Calculated properties

Formula & Space group & experiment & Theory & Volume [Å³/atom] \\
\hline
As6 Rh7 Y4 & Im-3m & - & r2SCAN & 17 \\
O6 Sr3 Ti2 & I4/mmm & - & r2SCAN & 14 \\
Br2 Cl2 Pu1 & Cmmm & - & r2SCAN+D4 & 32 \\
Br2 F1 O1 P1 & Pnma & - & HSE06+D3 & 26 \\
As1 Co1 S1 & Pmn21 & As1 Co1 S1 (Pca21): volume = 14.51 Å³/atom (diffraction) & r2SCAN & 15 \\
Rb2Mg(H2P2O7)2·2H2O & P-1 & - & r2SCAN+rVV10 & 11 \\
Ba4 Fe4 O11 & P1 & - & r2SCAN+U & 14 \\
CuCrSnSe4 & Imma & - & r2SCAN & 22 \\
Ac1 Na1 S2 & I41/amd & - & r2SCAN+rVV10 & 27 \\
Al1 Co2 Fe2 & R-3m & - & r2SCAN+rVV10 & 12 \\
Ba2Sc2O5 & Ima2 & - & r2SCAN & 16 \\
Nd1 P5 & P21/m & - & r2SCAN & 22 \\
Co2 Na4 O5 Rb2 & P42/mnm & volume = 16.47 Å³/atom (diffraction) & r2SCAN+rVV10 & 16 \\
ordered MgTe0.8S0.2 & Immm & - & r2SCANh & 24 \\
Ge5Te6 & R-3m & - & r2SCAN+D4 & 28 \\
ordered MgSe0.8S0.2 & R-3m & - & r2SCAN & 20 \\